Calculated properties

Task: estimate the GLLB-SC result for BaSrHf2O6 (space group P4/mmm) (strained +1.2% in shear between [110] and [001]).
Answer: calculated minimum vertical band gap 6.818 eV

Task: estimate the PBEsol result for GaP (space group P63mc) (on the lattice of GaAs).
Answer: calculated energy gap 0.9 eV
In experiments on GaP (P63mc), the band gap is 2.19 eV (nanostructure, film, 10 K, photoluminescence excitation).

Task: estimate the PET-OMat-S (machine-learned potential) result for cubic zinc oxide (space group F-43m) (-4.5% biaxial strain in the (110) plane) (remark: without LO-TO splitting).
Answer: highest-frequency Γ mode without LO–TO splitting 406 cm^-1
In experiments on unstrained ZnO (P63mc), the highest zone-centre phonon is 551.7 cm⁻¹ (single crystal, 10 K, inelastic neutron scattering).

Task: estimate the PW91 result for BaTiO3 (space group Amm2).
Answer: E$_{form}$ -3.3 eV per atom
Experiment gives BaTiO3 (P4mm) a formation enthalpy of -1653 kJ/mol (298 K).

Q: What does PBE give for tetragonal ScSi$_{2}$TaO$_{8}$ (space group I-4m2)?
A: The lowest zone-center optical phonon frequency (negative if imaginary) is 143.1 cm^-1.

Q: What does PBE give for InGaN2 (space group F-43m)?
A: The relative energy vs. R3m ordering is 0.113 meV atom⁻¹.

Task: estimate the LDA result for orthorhombic titanium orthosilicate (space group Cmmm) (+1.6% biaxial strain in the (010) plane).
Answer: cell volume per atom 9 Å^3/atom

Task: estimate the MACE-MPA-0 (machine-learned potential) result for hexagonal bismuth (space group P6$_{3}$/mmc).
Answer: total energy with respect to the R-3m structure 115.3 meV atom⁻¹

Task: estimate the PBEsol result for rhombohedral lanthanum titanium scandium oxide (La$_{2}$TiScO$_{6}$) (space group R-3) (remark: doubtful).
Answer: density of states within about 0.2 eV of the Fermi energy 0.257 states/eV per atom and spin polarization around the Fermi energy 94.60 %

Task: estimate the PBEsol result for trigonal ditungsten nitride (space group P-3m1) (on the lattice of Ta2N).
Answer: ⟨d$_{NN}$⟩ 2.176 Å and average distance from the W site to its 3 nearest neighbors 2.176 Å

Task: estimate the MACE-MPA-0 (machine-learned potential) result for NbMo3 (space group Pm-3m) (remark: without LO-TO splitting).
Answer: highest-frequency Γ mode without LO–TO splitting 219 cm^-1

Q: What does PBE+U give for Li4Mn3CoO8 (space group P2)?
A: The largest atomic spin magnetic moment is 3.820 μB.

Q: What does r2SCAN give for tetragonal strontium tin titanium oxide (Sr$_{2}$SnTiO$_{6}$) (space group P4/mmm)?
A: The cell volume per atom is 13 Å^3/atom.

Task: estimate the PBEsol result for NbZr3O8 (space group R-3m) (at 7.5 GPa).
Answer: unit-cell edge length a 3.533 Å, lattice constant c 34.53 Å, density 6.600 g/cm^3, ⟨d$_{NN}$⟩ 2.148 Å, minimum distance from Zr to its nearest neighbors 2.167 Å and first-shell Zr bond distance (max.) 2.193 Å

Q: What does Tersoff (force field) give for a two-dimensional crystal of boron nitride (+1.5% biaxial strain in its plane) (remark: without LO-TO splitting)?
A: The highest-frequency Γ mode without LO–TO splitting is 1573 cm^-1.

Task: estimate the r2SCAN result for hexagonal WO3 (space group P6/mmm).
Answer: calculated minimum vertical band gap 1.746 eV
Measurements on WO3 (P21/c) find a smallest direct gap of 3.5 eV (direct optical gap, photoelectrochemical).

Task: estimate the PBEsol result for orthorhombic Au-Ga-Al compound Au$_{2}$GaAl$_{3}$ (space group Pmmm) (at 3 GPa) (remark: doubtful: it relaxed to a cell whose proportions differ from the given one's by over 8%).
Answer: density of states within about 0.2 eV of the Fermi energy 0.332 states/eV per atom

Q: What does SCAN give for aluminum?
A: The density of states within about 0.2 eV of the Fermi energy is 0.371 states/eV per atom, the mean carrier speed at the Fermi energy is 15.12 10⁵ m/s, the VRH shear modulus G is 21.67 GPa, the Young's modulus E in the Hill approximation is 59.60 GPa, the elastic constant C$_{11}$ is 108.6 GPa and the elastic constant C$_{12}$ is 65.08 GPa.
When it is measured, the shear modulus is 25 GPa (approximate), the Young's modulus is 68.9 GPa (fcc), the C11 is 108 GPa (fcc, single crystal, 298 K) and the C12 is 61.3 GPa (fcc).

Q: What does PBEsol give for trigonal indium gallium antimonide (InGaSb$_{2}$) (space group P3m1) (+2% biaxial strain in the (0001) plane, other dimensions held)?
A: The ⟨d$_{NN}$⟩ is 2.729 Å, the minimum distance from In to its nearest neighbors is 2.812 Å and the first-shell In bond distance (max.) is 2.846 Å.

Task: estimate the PET-OMat-S (machine-learned potential) result for Sr2Ga3Al5 (space group P2).
Answer: cell volume per atom 22 Å^3/atom

Task: estimate the SevenNet-0 (machine-learned potential) result for rhombohedral InGaPAs (space group R3m).
Answer: cell volume per atom 25 Å^3/atom

Q: What does PBE give for tetragonal Mn-Fe-Ni compound MnFe$_{2}$Ni (space group P4mm)?
A: The density of states within about 0.2 eV of the Fermi energy is 1.262 states/eV per atom, the mean carrier speed at the Fermi energy is 2.684 10⁵ m/s, the spin polarization around the Fermi energy is 14.89 %, the largest atomic spin magnetic moment is 2.217 μB, the direction-averaged Drude plasma frequency is 5.308 eV and the Drude ħω_p (ab-plane component) is 5.777 eV.

Q: What does r2SCAN give for orthorhombic Cs$_{2}$SnBr$_{3}$I$_{3}$ (space group Fmm2) (remark: doubtful: it includes the strain energy of another functional's geometry)?
A: The E$_{form}$ is -1.4 eV per atom.

Q: What does PBE give for monoclinic palladium platinum cobalt oxide (Pd$_{2}$PtCo$_{3}$O$_{6}$) (space group C2/m) (at 2.5 GPa)?
A: The calculated energy gap is 0.0 eV.